D019 Fe3Ga (space group P63/mmc), Mn substituting for Fe, 1 in 18; DFT (PBEsol); energy of substitution: 0.23 eV
FeIr5In4 (space group P4/mmm, No. 123); MACE-MPA-0 (machine-learned potential); elastic stiffness constant C44: 77.15 GPa; Hill-averaged Poisson ratio: 0.369; isotropic aggregate V_P: 4.111 km s⁻¹; speed of sound (shear waves, polycrystal): 1.871 km s⁻¹; θ_D^el: 246.9 K
Co4MnAlGa2 (space group P4/mmm, No. 123); hybrid DFT (HSE06) (remark: doubtful: it includes the strain energy of another functional's geometry); enthalpy of mixing ΔH_mix from the Fm-3m end members Co2MnGa and Co2AlGa: -19.25 meV atom⁻¹
Au5Cu4, thin (001)-oriented layer, around 7 angstroms thick, outermost gold swapped out for lithium; DFT (LDA); work function: 3.20 eV
Sc2Fe3Cu (space group P63/mmc, No. 194); DFT (r2SCAN); heat of formation: -0.13 eV/atom
Ca6In2O (space group Fm-3m, No. 225); DFT (r2SCAN); lattice constant a: 9.963 Å
Cs4In2SeCl9 (space group I4/mmm, No. 139), intermediate defect pair; SCAN0 (remark: doubtful: it includes the strain energy of another functional's geometry); pair interaction energy (negative = attractive): -0.030 eV
ordered Ba0.5Sr1.5Zn(110) slab (space group C2/m, No. 12), film 4.3 angstroms in thickness; hybrid DFT (HSE06) (remark: doubtful: it includes the strain energy of another functional's geometry); surface energy γ: 0.43 J/m2
Ga3Bi2SbSe6Te3 (space group P31m, No. 157); r2SCAN+D3(BJ); cell volume per atom: 26.6 Å³ per atom
ordered Zr0.5Ti0.5Si(100) slab (space group Pmn21, No. 31), film 7.4 angstroms in thickness; DFT (PBEsol); work function: 3.79 eV
LaBrI2 (space group P21/m), neutral Li interstitial, 32-atom cell; hybrid DFT (HSE06) (remark: doubtful: the run may have ended in a false, metastable or unconverged electronic or spin state); calculated widest DOS gap near the Fermi level E_F: 3.346 eV; total spin moment m_s of the cell: 0.000 μ_B; maximum spin magnetic moment on a single atom: 0.000 μ_B
Sc5Co4Pd (space group P4/mmm), (110) surface, 4.3 Å film; hybrid DFT (HSE06); work function: 3.14 eV
NaBiTi2O6 (space group R3, No. 146), neutral Bi on the Na site, 40-atom supercell; DFT (PBEsol); calculated widest DOS gap near the Fermi level E_F: 2.470 eV; calculated HOMO-LUMO gap: 0.000 eV; vs lab value: undoped Bi0.5Na0.5TiO3 (rhombohedral perovskite, R3c): band gap 3.07 eV (powder, UV-vis absorption)
TaSnSe2(11-20) slab (space group P63/mmc, No. 194), film 8.5 angstroms in thickness; v2-sregTM; work function: 4.32 eV
Rb2MgCdF6 (space group Fm-3m), neutral Rb vacancy, 30-atom cell, from the pure elements; hybrid DFT (HSE06) (remark: doubtful: it includes the strain energy of another functional's geometry); defect formation energy: 7.49 eV
Zr2Ta2MoC5 (space group Imm2, No. 44); r2SCAN+rVV10; cell volume per atom: 11.6 Å³ per atom
BeZn3S2Se2 (space group Cmm2, No. 35); HSEsol; calculated widest DOS gap near the Fermi level E_F: 3.126 eV; calculated HOMO-LUMO gap: 3.126 eV
Ta3Nb2Mo2P7 (space group P3m1, No. 156), neutral P vacancy defect (site 6 of 7), 42-atom supercell; r2SCAN+SOC; near-Fermi-level density of states (DOS, window half-width ≈ 0.4 eV): 0.417 states/eV per atom
BaPt4In (space group F-43m, No. 216), neutral Pt vacancy defect, pure-element reservoirs, 24-atom supercell; hybrid DFT (HSE06) (remark: doubtful: it includes the strain energy of another functional's geometry); defect formation energy: 1.79 eV
Mg4La3 (space group I4/mmm, No. 139), neutral La self-interstitial, La-rich limit, 35-atom supercell; PET-OMAD-S (machine-learned potential); defect formation energy: 1.11 eV
Y3MnAl3Si2 (space group P-62m); rVV10 (remark: not the ground state); near-Fermi-level density of states (DOS, window half-width ≈ 0.4 eV): 0.499 states/eV per atom; spin polarization around the Fermi energy: -44.14 %; maximum spin magnetic moment on a single atom: 1.951 μ_B
Hf5AlPb2 (space group I4/mcm), (101) surface, 4.9 Å film; DFT (r2SCAN); work function: 4.25 eV
Ca2H3Br (space group P-3m1, No. 164); hybrid DFT (HSE06); calculated band gap E_g: 2.54 eV
CaAlSiH (space group P3m1), (11-20) surface, 10.3 Å film; r2SCAN+rVV10; calculated band gap E_g: 0.66 eV